With MACE-MPA-0 (machine-learned potential), we obtain for 3C-silicon carbide (+1% uniaxial strain along [001]) a volume of 10.6 Å³ per atom. Experiment gives unstrained SiC (F-43m) a volume of 10.35 Å³/atom (diffraction).
Calculations on V2Mn2CP2 (space group #189) with DFT-PBE yield a volume of 11.4 Å³ per atom.
With GFN1-xTB (tight binding), we obtain for C (space group Fmmm) (-1% uniaxial strain along [100]) a volume of 8.5 Å³ per atom. Measurements on unstrained C (Fmmm) find a volume of 8.74 Å³/atom (diffraction).
Calculations on SnSiGe2 (space group #160) with DFT-r2SCAN yield a volume of 25.0 Å³ per atom.